Computed values

rVV10 run on CB4Cl6O [R3m, no. 160] finished: atomic volume = 20.8 Å³ per atom [experiment: volume = 22.69 Å³/atom (292 K, diffraction)]
r2SCAN meta-GGA run on InK2RbCl4 [P2/m, no. 10], -1.5% biaxial strain in the (001) plane finished: atomic volume = 32.3 Å³ per atom
r2SCAN+SOC run on LaHg3Al [I4mm], -0.5% biaxial strain in the (001) plane finished: atomic volume = 23.7 Å³ per atom
PBEsol+D3(BJ) run on AlCaSr2 [P4mm, no. 99] finished: atomic volume = 35.7 Å³ per atom
mBEEF run on CdPb2S2Se [Cm, no. 8] finished: atomic volume = 28.5 Å³ per atom
optB88-vdW run on Al7Ru [P2/m, no. 10] finished: atomic volume = 15.7 Å³ per atom
PET-OMAD-S (machine-learned potential) run on Ag3SbS2Te2 [C2, no. 5] finished: atomic volume = 27.1 Å³ per atom
r2SCAN+D3(BJ)-ATM run on zinc-blende BP, -2% uniaxial strain along [110] finished: atomic volume = 11.4 Å³ per atom [experiment: unstrained BP (F-43m): volume = 11.77 Å³/atom (diffraction)]
DFT-LDA run on RbKBr2F2 [I4mm, no. 107] finished: atomic volume = 23.3 Å³ per atom
GGA-PBEsol run on MoNbZrP3 [R3, no. 146] finished: atomic volume = 15.8 Å³ per atom
HSE06 hybrid DFT run on SnAuPd4 [C2, no. 5] finished: atomic volume = 16.1 Å³ per atom
r2SCAN meta-GGA run on CuCsSe [Cmcm, no. 63] finished: atomic volume = 36.8 Å³ per atom
SCAN run on Pd2PtTi [P4/mmm, no. 123] finished: atomic volume = 14.6 Å³ per atom
HSE06 hybrid DFT run on HgGeF6 [R-3, no. 148] finished: atomic volume = 14.7 Å³ per atom
PET-OMat-S (machine-learned potential) run on AlGa4N2As3 [R3m, no. 160] finished: atomic volume = 18.6 Å³ per atom
HSE06 hybrid DFT run on KLuO2 [R-3m] finished: atomic volume = 15.4 Å³ per atom
vdW-DF3-opt2 run on Ti4C2PSe [P-6m2, no. 187] finished: atomic volume = 12.8 Å³ per atom
HSE06 hybrid DFT run on MnCoZn4 [P4/mmm], -3% uniaxial strain along [100] finished: atomic volume = 14.2 Å³ per atom
r2SCAN meta-GGA run on CsH2N [Cm] finished: atomic volume = 18.7 Å³ per atom
BEEF-vdW run on Sr2Ni2Si5Ge [Amm2], at 4 GPa finished: atomic volume = 17.0 Å³ per atom
PET-MAD-S 1.6 (machine-learned potential) run on KIn4 [I4/mmm] finished: atomic volume = 29.8 Å³ per atom
rev-vdW-DF2 run on CaSr2BaTe4 [P2/m, no. 10] finished: atomic volume = 37.4 Å³ per atom
r2SCAN meta-GGA run on TaPt2 [Cmcm], +1.5% uniaxial strain along [100] finished: atomic volume = 16.2 Å³ per atom [experiment: unstrained TaPt2 (Cmcm): volume = 15.90 Å³/atom (diffraction)]
GGA-PBEsol run on antiferroelectric NaCN [Pmmn, no. 59] finished: atomic volume = 15.7 Å³ per atom
DFT-LDA run on MgCd2HgSe4 [I-42m] finished: atomic volume = 26.7 Å³ per atom
GGA-PBEsol run on PtNi [R-3m, no. 166], +1.5% biaxial strain in the (10-10) plane finished: atomic volume = 13.2 Å³ per atom
rev-vdW-DF2 run on α-HfNBr finished: atomic volume = 21.3 Å³ per atom [experiment: volume = 21.12 Å³/atom (diffraction)]
r2SCAN meta-GGA run on alpha-AlNaO2 finished: atomic volume = 9.4 Å³ per atom
DFT-LDA run on CaBaSe2 [P63/mmc, no. 194] finished: atomic volume = 29.0 Å³ per atom
rVV10 run on Se [C2221, no. 20] finished: atomic volume = 29.3 Å³ per atom [experiment: Se (P21/c): volume = 30.13 Å³/atom (diffraction)]
GGA-PBEsol run on Rb2Ca2SbBi [P4mm, no. 99] finished: atomic volume = 40.6 Å³ per atom
HSE06 hybrid DFT run on CdAgAsO4 [I-4, no. 82] finished: atomic volume = 17.2 Å³ per atom